tetragonal Se$_{4}$SiZn$_{2}$ (I$\bar{4}$2m) by r2SCAN -> density 4.69 g/cm³, energy above competing phases 12 meV/atom, cohesive energy 3.23 eV/atom
triclinic Be$_{8}$Na$_{6}$O$_{11}$($\bar{1}$11) (P$\bar{1}$) by r2SCAN -> surface energy 0.7 J/m²
orthorhombic lanthanum indate by r2SCAN -> volume 14 Å³ per atom [experiment: volume 13.97 Å³/atom (295 K, diffraction)]
Y3NiAlSe7 (P63), double counting: fixed, bands: r2scan, kelvin: 600 by r2SCAN+DMFT at 600 K with a fixed double counting -> magnetic ions' share of the states at the poorer edge of the gap by DMFT, taken as 0 if there is no gap or a wide band sets it 25 %